| Crystal | Symmetry | Case | Method | Remark | Result | experiment |
|---|---|---|---|---|---|---|
| rhombohedral In7P2AsSb4 | R3m | - | PET-OMAD-S (machine-learned potential) | - | softest optical mode frequency at q = 0 (negative if unstable) 20.44 1/cm; average κ_L at 300 K 6.101 W m⁻¹ K⁻¹; phonon thermal conductivity κ_ph in the plane normal to c at 300 K 6.512 W m⁻¹ K⁻¹; lattice thermal conductivity in the c direction at 300 K 5.279 W m⁻¹ K⁻¹; average lattice thermal conductivity of the isotopically pure crystal at 300 K 6.119 W m⁻¹ K⁻¹ | - |
| Ba2Hg | I4/mmm | - | rev-vdW-DF2 | - | atomic volume 45 Å³/atom | volume = 44.66 Å³/atom (diffraction) |
| monoclinic Zn3PCl2I | Pm | - | DFT-PBEsol | - | transverse sound velocity v_t of the polycrystalline aggregate 1.974 km/s; θ_D^el 222.8 K | - |
| hcp Sr | P63/mmc | - | sX-LDA | - | density of states within about 0.2 eV of the Fermi energy 1.385 states/eV per atom; Fermi-surface average of v_F 2.897 10⁵ m/s | - |
| rhombohedral BePb3S2Te2 | R3m | - | DFT-r2SCAN | - | formation energy per atom -0.4 eV/atom | - |
| TaWMo2 | C2/m | - | EAM (force field) | - | arithmetic mean of the Voigt and Reuss shear moduli 116.2 GPa; polycrystalline Young's modulus (Hill) 303.9 GPa; VRH Poisson's ratio 0.307; longitudinal sound velocity v_l (polycrystalline) 5.415 km/s; transverse sound velocity v_t of the polycrystalline aggregate 2.854 km/s; θ_D^el 375.5 K | - |
| tetragonal lanthanum oxytelluride | I4/mmm | +0.75% axial strain in the [110] direction | PET-OMat-S (machine-learned potential) | - | atomic volume 23 Å³/atom | unstrained La2O2Te (I4/mmm): volume = 22.13 Å³/atom (diffraction) |
| orthorhombic Ga2AlBP4 | Amm2 | - | DFT-PBEsol | without LO-TO splitting | highest phonon wavenumber at q = 0 (without LO–TO splitting) 616 1/cm | - |
| monoclinic CsKWO2F4 | Cm | under biaxial strain of +1.5% in the (001) plane | rev-vdW-DF2 | - | atomic volume 18 Å³/atom | - |
| tetragonal HfMoN | P4/nmm | - | SG4 | without LO-TO splitting | highest phonon wavenumber at q = 0 (without LO–TO splitting) 598 1/cm | - |
| GaAl2As2Sb | I-4m2 | - | M06 | - | calculated electronic band gap 2.1 eV | - |
| tetragonal Sr2NbO4 | I4/mmm | at 20 GPa | DFT-r2SCAN | - | unit-cell parameter a 3.869 Å; c 12.21 Å; theoretical density 6.035 g/cm3; mean nearest-neighbour distance 2.063 Å; distance from strontium to the closest atom in its first coordination shell 2.291 Å; longest Sr bond length in the first coordination shell 2.291 Å | - |